We ran GGA-PBE on SrGeO3 (R32) (remark: without LO-TO splitting) and found that its highest Γ-point phonon frequency is 724 cm^-1. When InAlPAs (R3m) (-1% isotropic strain within the (0001) plane) is calculated with GFN1-xTB (tight binding) (remark: without LO-TO splitting), the highest Γ-point phonon frequency is 397 cm^-1. When Co2NiAl (Pmmm) is calculated with PET-OMat-S (machine-learned potential) (remark: without LO-TO splitting), the highest Γ-point phonon frequency is 321 cm^-1. We ran GGA-PBEsol on rock salt ZrP (P = 2.5 GPa) (remark: without LO-TO splitting) and found that its highest Γ-point phonon frequency is 344 cm^-1. We ran GGA-PBE on rock salt NaCl (remark: without LO-TO splitting) and found that its highest Γ-point phonon frequency is 152 cm^-1. When NaCl (Fm-3m) is measured, the highest zone-centre phonon is 164 cm⁻¹ (film, far-infrared transmission). We ran SevenNet-0 (machine-learned potential) on K2AuGaI6 (P4/mmm) (remark: without LO-TO splitting) and found that its highest Γ-point phonon frequency is 118 cm^-1. When Ir2Pd2AlAs (P4mm) is calculated with PET-MAD-S 1.6 (machine-learned potential) (remark: without LO-TO splitting), the highest Γ-point phonon frequency is 425 cm^-1. We ran r²SCAN on Ga2Al2AsSb3 (R3m) (-0.75% uniaxial strain along [0001]) (remark: without LO-TO splitting) and found that its highest Γ-point phonon frequency is 339 cm^-1. When SnGeSiO6 (Cc) is calculated with SevenNet-0 (machine-learned potential) (remark: without LO-TO splitting), the highest Γ-point phonon frequency is 1042 cm^-1. When MgHfAgTl (F-43m) is calculated with PET-OMat-S (machine-learned potential) (remark: without LO-TO splitting), the highest Γ-point phonon frequency is 194 cm^-1. When KScHf2O6 (I-42m) is calculated with GGA-PBEsol (remark: without LO-TO splitting), the highest Γ-point phonon frequency is 812 cm^-1. When Al2PAs (P3m1) (biaxially strained by +3.6% in the (0001) plane, cell otherwise fixed) is calculated with GGA-PBE (remark: without LO-TO splitting), the highest Γ-point phonon frequency is 381 cm^-1. We ran vdW-DF-cx on fluorite-type MgF2 (-2% uniaxial deformation along [110]) (remark: without LO-TO splitting) and found that its highest Γ-point phonon frequency is 409 cm^-1. In the lab, unstrained MgF2 (rutile, P42/mnm) shows a highest zone-centre phonon of 511.2 cm⁻¹ (single crystal, 300 K, Raman spectroscopy). When CuO (P42/mmc) (biaxially strained by +1.5% in the (001) plane, cell otherwise fixed) is calculated with LDA (remark: without LO-TO splitting), the highest Γ-point phonon frequency is 549 cm^-1. Measurements on unstrained CuO (monoclinic tenorite, C2/c) find a highest zone-centre phonon of 633.5 cm⁻¹ (powder, in situ Raman). We ran GGA-PBEsol on orthorhombic BaTiO3 (+1% isotropic strain within the (100) plane) (remark: without LO-TO splitting) and found that its highest Γ-point phonon frequency is 534 cm^-1. When unstrained BaTiO3 (Amm2) is measured, the highest zone-centre phonon is 532 cm⁻¹ (Raman scattering). We ran GFN1-xTB (tight binding) on BiGa3N4 (Pm) (remark: without LO-TO splitting) and found that its highest Γ-point phonon frequency is 533 cm^-1. When RhCo4Ni (P3m1) is calculated with PET-OMat-S (machine-learned potential) (remark: without LO-TO splitting), the highest Γ-point phonon frequency is 265 cm^-1. We ran GGA-PBEsol on wurtzite GaN (P63mc) (remark: without LO-TO splitting) and found that its highest Γ-point phonon frequency is 674 cm^-1. Measurements on it find a highest zone-centre phonon of 692 cm⁻¹ (300 K, inelastic x-ray scattering). When trigonal Te is calculated with LDA (remark: without LO-TO splitting), the highest Γ-point phonon frequency is 124 cm^-1. In the lab, Te (P3121) shows a highest zone-centre phonon of 142 cm⁻¹ (crystalline tellurium, Raman scattering). We ran GGA-PBEsol on Sr2ScTaO6 (C2/c) (remark: without LO-TO splitting) and found that its highest Γ-point phonon frequency is 826 cm^-1. We ran PET-OMAD-S (machine-learned potential) on Cs2AuAlI6 (P4/mmm) (remark: without LO-TO splitting) and found that its highest Γ-point phonon frequency is 285 cm^-1. We ran PET-OMat-S (machine-learned potential) on Rb6SbPTe8 (Amm2) (remark: without LO-TO splitting) and found that its highest Γ-point phonon frequency is 336 cm^-1. We ran GGA-PBE on willemite-II Si3N4 (+1% uniaxial deformation along [001]) (remark: without LO-TO splitting) and found that its highest Γ-point phonon frequency is 904 cm^-1. Measurements on unstrained Si3N4 (P63/m) find a highest zone-centre phonon of 1047 cm⁻¹ (Raman). We ran PET-OMat-S (machine-learned potential) on Sn2GePb7 (Imm2) (remark: without LO-TO splitting) and found that its highest Γ-point phonon frequency is 174 cm^-1. We ran LDA on a two-dimensional structure of GeSnSe4 (+0.8% equibiaxial in-plane strain) (remark: without LO-TO splitting) and found that its highest Γ-point phonon frequency is 283 cm^-1. We ran Stillinger-Weber (force field) on a two-dimensional structure of MoS2 (remark: without LO-TO splitting) and found that its highest Γ-point phonon frequency is 506 cm^-1. When C14 SrMg2 (P63/mmc) (at the lattice parameters of BaMg2) is calculated with MACE-MPA-0 (machine-learned potential) (remark: without LO-TO splitting), the highest Γ-point phonon frequency is 191 cm^-1. We ran SevenNet-l3i5 (machine-learned potential) on Zn2GaAl3O8 (Cm) (remark: without LO-TO splitting) and found that its highest Γ-point phonon frequency is 790 cm^-1. When CSi3 (Pmn21) is calculated with GFN1-xTB (tight binding) (remark: without LO-TO splitting), the highest Γ-point phonon frequency is 615 cm^-1. When InGaPAs (Pmm2) (+1.5% biaxial strain in the (001) plane, other dimensions held) is calculated with LDA (remark: without LO-TO splitting), the highest Γ-point phonon frequency is 316 cm^-1. When CsCl-type IrGa (Pm-3m) (on the lattice of IrAl) is calculated with SevenNet-0 (machine-learned potential) (remark: without LO-TO splitting), the highest Γ-point phonon frequency is 135 cm^-1. We ran PBE+D3(BJ) on In2TeSe (R3m) (remark: without LO-TO splitting) and found that its highest Γ-point phonon frequency is 209 cm^-1.